| compound | space group | case | functional | remark | result | lab value |
|---|---|---|---|---|---|---|
| Ga2Ge2Te5 | P-3m1, trigonal | (0001) in-plane biaxial strain of +1% | rev-vdW-DF2 | - | electronic density of states near the Fermi level (within about 0.2 eV) 0.371 states/eV per atom; avg. in-plane stress (+ = tension) 0.732 GPa | - |
| IrW | Cmmm, orthorhombic | +1.5% shear deformation between [001] and [100] | MGGAC | - | electronic density of states near the Fermi level (within about 0.2 eV) 0.709 states/eV per atom; mean magnitude of the group velocity on the Fermi surface 4.053 10⁵ m/s | - |
| Al3Co4Ni | P4mm, tetragonal | - | WC | - | electronic density of states near the Fermi level (within about 0.2 eV) 0.583 states/eV per atom; near-EF spin polarization -24.33 %; maximum spin magnetic moment on a single atom 1.752 μ_B | - |
| HfSi4Ta5 | P4/m, tetragonal | - | LDA | - | electronic density of states near the Fermi level (within about 0.2 eV) 0.510 states/eV per atom | - |
| Co4Mo3Sn2 | P-3m1, trigonal | +3.38% shear deformation between [1-100] and [0001] | GGA-PBEsol | - | electronic density of states near the Fermi level (within about 0.2 eV) 1.078 states/eV per atom; near-EF spin polarization -19.36 %; maximum spin magnetic moment on a single atom 1.349 μ_B; E_strained − E_unstrained -0.168 meV atom⁻¹; shear stress τ 0.038 GPa | - |
| Al3Ir2RuSc3 | P-62m, hexagonal | - | LDA | doubtful | electronic density of states near the Fermi level (within about 0.2 eV) 0.764 states/eV per atom | - |
| C3Cd2Zr5 | R-3m, rhombohedral | - | TM | - | electronic density of states near the Fermi level (within about 0.2 eV) 0.489 states/eV per atom | - |
| MoRh4Ti5 | P4/mmm, tetragonal | - | SCAN | - | electronic density of states near the Fermi level (within about 0.2 eV) 0.815 states/eV per atom | - |
| Hf4Ru3Zn | P4/mmm, tetragonal | - | r²SCAN | - | electronic density of states near the Fermi level (within about 0.2 eV) 0.224 states/eV per atom | - |
| LaMg2Sr | Fm-3m, cubic | - | r²SCAN | - | electronic density of states near the Fermi level (within about 0.2 eV) 0.942 states/eV per atom; mean magnitude of the group velocity on the Fermi surface 3.448 10⁵ m/s; isotropic shear modulus μ (Hill approximation) 17.12 GPa; Young's modulus (Voigt–Reuss–Hill average) 42.38 GPa; single-crystal elastic constant C11 38.32 GPa; single-crystal elastic constant C12 21.28 GPa | - |
| InPd5Zr | P4/mmm, tetragonal | - | SG4 | - | electronic density of states near the Fermi level (within about 0.2 eV) 0.244 states/eV per atom; isotropic shear modulus μ (Hill approximation) 60.60 GPa; Young's modulus (Voigt–Reuss–Hill average) 160.5 GPa; single-crystal elastic constant C11 209.0 GPa; single-crystal elastic constant C12 127.1 GPa; single-crystal elastic constant C13 128.1 GPa | - |
| Al5IrTi4 | P4/mmm, tetragonal | - | BEEF-vdW | - | electronic density of states near the Fermi level (within about 0.2 eV) 0.834 states/eV per atom | - |
| α-AuTi | - | +1.6% uniaxial strain parallel to [001] | r²SCAN | - | electronic density of states near the Fermi level (within about 0.2 eV) 0.484 states/eV per atom; mean magnitude of the group velocity on the Fermi surface 4.307 10⁵ m/s; E_strained − E_unstrained 1.132 meV atom⁻¹; longitudinal stress in uniaxial tension (+) or compression (−) 1.499 GPa | - |
| rock-salt GaTe | - | +1% uniaxial strain parallel to [110] | HSE06 | - | electronic density of states near the Fermi level (within about 0.2 eV) 0.390 states/eV per atom; mean magnitude of the group velocity on the Fermi surface 11.54 10⁵ m/s | - |
| InB2 | P6/mmm | - | r²SCAN | - | electronic density of states near the Fermi level (within about 0.2 eV) 0.271 states/eV per atom; mean magnitude of the group velocity on the Fermi surface 13.20 10⁵ m/s | - |
| B4CoFeNi2 | Pm, monoclinic | +3% [100] uniaxial strain, lateral dimensions fixed | r²SCAN | - | electronic density of states near the Fermi level (within about 0.2 eV) 0.427 states/eV per atom; E_strained − E_unstrained 10.56 meV atom⁻¹; longitudinal stress in uniaxial tension (+) or compression (−) 13.89 GPa | - |
| W6PtRh | P4/mmm | - | LDA | - | electronic density of states near the Fermi level (within about 0.2 eV) 0.909 states/eV per atom | - |
| AuCuPd4Sn2 | Pmmm, orthorhombic | - | r²SCAN | - | electronic density of states near the Fermi level (within about 0.2 eV) 0.550 states/eV per atom | - |
| Al7Cd | Fm-3m, cubic | - | r²SCAN | doubtful | electronic density of states near the Fermi level (within about 0.2 eV) 0.322 states/eV per atom | - |
| Cu4MoTi5 | P4/mmm, tetragonal | - | r²SCAN | - | electronic density of states near the Fermi level (within about 0.2 eV) 0.774 states/eV per atom; near-EF spin polarization -2.46 %; maximum spin magnetic moment on a single atom 0.772 μ_B | - |
| ordered Zr3Al0.5Ga0.5N | Amm2, orthorhombic | - | GGA-PBEsol | - | electronic density of states near the Fermi level (within about 0.2 eV) 0.613 states/eV per atom | - |
| AgAuIn2Ni | P3m1, trigonal | - | MS0 | - | electronic density of states near the Fermi level (within about 0.2 eV) 0.474 states/eV per atom | - |
| Nb2TaVGe2 | Immm | - | MN15-L | - | electronic density of states near the Fermi level (within about 0.2 eV) 0.572 states/eV per atom | - |
| Hf2NbTe6 | C2/m, monoclinic | - | LDA | - | electronic density of states near the Fermi level (within about 0.2 eV) 0.534 states/eV per atom | - |
| Ca2Cu3Zn | R-3m, rhombohedral | - | GGA-PBEsol | - | electronic density of states near the Fermi level (within about 0.2 eV) 0.494 states/eV per atom | - |
| Cu4GeSiTi3 | P-6, hexagonal | - | vdW-DF-C09 | - | electronic density of states near the Fermi level (within about 0.2 eV) 0.474 states/eV per atom | - |
| ScNiCoGe | F-43m | at 15 GPa | GGA-PBEsol | - | electronic density of states near the Fermi level (within about 0.2 eV) 0.813 states/eV per atom; mean magnitude of the group velocity on the Fermi surface 2.982 10⁵ m/s | - |
| γ′-Co4N | - | (001) in-plane biaxial strain of +2.25% | AM05 | - | electronic density of states near the Fermi level (within about 0.2 eV) 1.371 states/eV per atom; near-EF spin polarization -78.95 %; maximum spin magnetic moment on a single atom 1.912 μ_B; E_strained − E_unstrained 14.83 meV atom⁻¹; avg. in-plane stress (+ = tension) 10.38 GPa | Co4N (Pm-3m): ordered moment = 1.43 μB (film, for Co, 300 K, XMCD) |
| YCu2AlGa | I4mm | at 5 GPa | GGA-PBEsol | - | electronic density of states near the Fermi level (within about 0.2 eV) 0.509 states/eV per atom | - |
| Cu5Ir | R32, rhombohedral | - | GGA-PBEsol | - | electronic density of states near the Fermi level (within about 0.2 eV) 0.483 states/eV per atom | - |
| GaGeIn2Zn2 | P1, triclinic | (001) in-plane biaxial strain of -0.8% | HSE06 | doubtful: this method may have relaxed the cell to another structure than the given one | electronic density of states near the Fermi level (within about 0.2 eV) 0.304 states/eV per atom; E_strained − E_unstrained 0.937 meV atom⁻¹; avg. in-plane stress (+ = tension) -0.817 GPa | - |
| ScTaPt4Ga2 | P-6m2 | at 6 GPa | r2SCAN+SOC | - | electronic density of states near the Fermi level (within about 0.2 eV) 0.399 states/eV per atom | - |